According to r2SCAN meta-GGA, B1 CdS has a volume of 20.4 Å³/atom. In experiments on CdS (F-43m), the volume is 24.81 Å³/atom (diffraction).

According to SevenNet-0 (machine-learned potential), LiO3Br (R3m) has a volume of 17.3 Å³/atom.

At the PET-OMAD-S (machine-learned potential) level, L12 ScIn₃ shows a volume of 22.0 Å³/atom. Experiment gives it a volume of 22.18 Å³/atom (diffraction).

According to DFT-LDA, hexagonal graphite (C) has a volume of 8.4 Å³/atom. When it is measured, the volume is 8.82 Å³/atom (diffraction).

According to DFT (PBEsol), trigonal Sn₃STe₂ (P3̄m1) has a volume of 28.4 Å³/atom.

At the GFN1-xTB (tight binding) level, InP ([001] axis strained uniaxially by -1.5%) shows a volume of 26.6 Å³/atom. Measurements on unstrained InP (F-43m) find a volume of 25.41 Å³/atom (diffraction).

According to r2SCAN+rVV10, SrRh2Ge2 (I4/mmm) has a volume of 18.9 Å³/atom.

According to rev-vdW-DF2, tetragonal ZrGeSb (P4/nmm) has a volume of 21.8 Å³/atom.

According to TPSS, tetragonal TaNbP₂ (P4/mmm) has a volume of 16.1 Å³/atom.

According to DFT-LDA, GaN has a volume of 11.2 Å³/atom. Experiment gives it a volume of 11.52 Å³/atom (diffraction).

According to PET-OMat-S (machine-learned potential), tetragonal KNaTe (P4/nmm) has a volume of 35.9 Å³/atom. Experimentally, KNaTe (Pnma) has a volume of 33.78 Å³/atom (diffraction).

According to DFT (PBEsol), hexagonal ScAuGe (P6₃mc) (ε_biax = -3% in the (0001) plane) has a volume of 17.6 Å³/atom. In experiments on unstrained ScAuGe (P63mc), the volume is 18.34 Å³/atom (diffraction).

At the PET-OMAD-S (machine-learned potential) level, NaNbS2 (P63/mmc) shows a volume of 17.5 Å³/atom. In the lab, NaNbS2 (P63/mmc) shows a volume of 17.81 Å³/atom (diffraction).

At the PET-OMat-S (machine-learned potential) level, TiMoN2 (P-6m2) shows a volume of 9.9 Å³/atom.

At the r2SCAN meta-GGA level, rock-salt ScN (Fm-3m) (at 2 GPa) shows a volume of 11.3 Å³/atom. In the lab, ScN (Fm-3m) at ambient pressure shows a volume of 10.94 Å³/atom (diffraction).

At the r2SCAN meta-GGA level, tetragonal Ge₃Si (P4̄m2) (ε_biax = +3% in the (001) plane) shows a volume of 22.9 Å³/atom.